DFT results

Compound  Space group  System  measured  Method  Remark  Result
CaClI  P3m1  -  -  r2SCAN+rVV10  -  a 4.286 Å; lattice parameter c 6.295 Å; crystal density 3.357 g cm⁻³; mean nearest-neighbour distance 2.882 Å
Gd3Rb2TlS6  C2/m  -  -  HSE06  -  net spin moment 1.75 μB per atom
Li₂InGaS₄  I4̄  -  -  r2SCAN  -  hole conductivity effective mass (directional harmonic mean) 0.709 m0
PtAlSi  P4/nmm  on the lattice of PtGaSi  -  PBEsol  -  phonon resistivity ρ_ph perpendicular to c at T = 300 K 14.31 μΩ·cm; e-ph resistivity at 300 K (I ∥ c) 22.62 μΩ·cm; EPC constant λ 0.653; electronic mean free path at T = 300 K 7.601 nm
Sc₂TaNbO₈  P1̄  -  -  LAK  doubtful: it includes the strain energy of another functional's geometry  ΔE_f -3.49 eV/atom
CdCN2  I-42d  -0.75% biaxial strain in the (100) plane  unstrained CdCN2 (R-3m): volume 13.10 Å³/atom (diffraction)  PBEsol  -  V/N 16.6 Å^3/atom
In₂TeS₄  C2/m  (001) biaxial strain, ε = -0.75%  -  r2SCAN+D3(BJ)  -  strain energy per atom 0.442 meV/atom; avg. in-plane stress (+ = tension) -0.370 GPa
BaCa₂I₄Br₂  C2  -  -  r2SCAN  -  relative permittivity ε_r (electronic contribution, averaged over directions) 3.232; n_avg (long-wavelength limit, mean over directions) 1.798
ZrTiPd  I4mm  -  -  r2SCAN  -  near-Fermi-level density of states (DOS, window half-width ≈ 0.2 eV) 0.824 states/eV per atom; Fermi velocity averaged over the Fermi surface 3.190 10⁵ m/s; Drude ħω_p (rms average over x, y and z) 4.040 eV; Drude plasma frequency for light polarized in the basal plane 4.199 eV; c-axis Drude plasma frequency 3.704 eV; product of resistivity and electron mean free path, averaged over directions 12.63 10⁻¹⁶ Ω m²
Zr3S3Se2Te  Cm  +1.5% biaxial strain in the (001) plane  -  HSE06+D3(BJ)  -  calculated minimum direct energy gap 0.958 eV
BaPdTe  F4̄3m  -  -  WC  -  V/N 29.3 Å^3/atom
Ta₂Nb₃W  R3̄m  -  -  PET-OMat-S (machine-learned potential)  -  frequency of the lowest Γ-point optical mode (negative values denote imaginary frequencies) 93.91 cm^-1
MgScPt  I4mm  -  -  PBEsol  -  V/N 18.3 Å^3/atom
dimagnesium tricarbide  C2/m  -  -  PBEsol  -  calculated bandgap energy 1.68 eV
GdYIr₃Ga  R3m  pressure: 8 GPa  -  HSE06  -  near-Fermi-level density of states (DOS, window half-width ≈ 0.2 eV) 0.341 states/eV per atom; spin polarization ratio near the Fermi energy 7.53 %; largest local spin magnetic moment μ_spin 7.092 Bohr magnetons
Sr₂CaAu₃Si₆  C2/m  using the Sr₂CaPd₃Si₆ cell parameters  -  PBEsol  -  mean nearest-neighbour distance 2.627 Å; mean bond length between the Au site and its 6 nearest neighbours 2.511 Å
Hf4CuZnN2  P-6m2  on the lattice of Hf4AuZnN2  -  r2SCAN  -  mean nearest-neighbour distance 2.411 Å; mean bond length between the Cu site and its 12 nearest neighbours 3.033 Å
NbW₄Mo  P1̄  -  -  SevenNet-l3i5 (machine-learned potential)  -  V/N 16.4 Å^3/atom
germanium diphosphide  Pa3̄  pressure: 4 GPa  -  r2SCAN  -  V/N 17.0 Å^3/atom
Pd₄Se  P4̄2₁c  (001) biaxial strain, ε_∥ = -3%, ε_⊥ = 0  -  PBEsol  -  near-Fermi-level density of states (DOS, window half-width ≈ 0.2 eV) 0.409 states/eV per atom; strain energy per atom 34.68 meV/atom; avg. in-plane stress (+ = tension) -13.12 GPa
CuPt-ordered InAlP₂  R3m  pressure: 4 GPa  Al0.5In0.5P (alloy, F-43m): smallest direct gap 2.61 eV (film, 6e+17 carriers per cm³, p-type cladding layer in laser structure, photoreflectance)  AK13  -  calculated minimum direct energy gap 2.951 eV
AgAuTe₂  P3m1  -  -  PBEsol  -  ρ(300 K) 58.9 μΩ·cm
calcium dioxide  C2/c  -  CaO2 (I4/mmm): density 3.23 g/cm³  r2SCAN  -  crystal density 3.126 g cm⁻³; mean nearest-neighbour distance 1.801 Å; a 6.788 Å; b lattice parameter 3.647 Å; lattice parameter c 7.013 Å; lattice angle β of the conventional cell 118.1 °
La₄Hg₃Ga  R3̄m  -  -  PET-OMAD-S (machine-learned potential)  -  V/N 27.5 Å^3/atom